DFT results

## AlAu3O6 in C2/m, uniaxially strained by -0.5% along [010]
PET-OMAD-S (machine-learned potential) results
average volume per atom: 12.1 A^3/atom

## K2AlF6 in P-3m1
PBEsol results
average volume per atom: 13.8 A^3/atom

## MgTiCdGa in Pmmm, (010) biaxial strain, ε = -1%
r2SCAN results
average volume per atom: 17.5 A^3/atom

## Ta4SnC2Se in P-6m2, -1.5% uniaxial strain along [1-100]
PET-MAD-S 1.6 (machine-learned potential) results
average volume per atom: 15.1 A^3/atom

## Ir2NiCuAl6 in Amm2
PBEsol results
average volume per atom: 13.5 A^3/atom

## In2Si2O7 in P21/m, uniaxially strained by -0.75% along [100]
r2SCAN results
average volume per atom: 11.8 A^3/atom
observed: unstrained In2Si2O7 (C2/m): volume = 11.89 Å³/atom (300 K, diffraction)

## Cd3HgS3Te in P3m1, at 4 GPa
Stillinger-Weber (force field) results
average volume per atom: 25.3 A^3/atom

## Sr2YTaO6 in P21/c, at 8 GPa
r2SCAN results
average volume per atom: 13.5 A^3/atom
observed: Sr2YTaO6 (P21/c) at ambient pressure: volume = 14.04 Å³/atom (293 K, diffraction)